Simulation summary

- BaMnAsCl (space group Cm, #8), +3.6% biaxial strain parallel to (001), zero out-of-plane strain: vdW-DF-C09 magnetization M 0.00 μB/atom
- monoclinic triiron tetraselenide (space group C2/m, #12), ferromagnetic (010) planes stacked antiferromagnetically: HSE06 hybrid DFT magnetization M 0.00 μB/atom [measured: Fe3Se4 (C2/m): saturation moment per atom 0.1286 μB (powder, experimental value quoted from Lambert-Andron 1969)]
- La2RuAlO6 (space group P4/mmm, #123): DFT (PBEsol) (remark: doubtful) magnetization M 0.05 μB/atom
- MnZnTe2 (space group R3m, #160): DFT-LDA (remark: not the ground state) magnetization M 1.24 μB/atom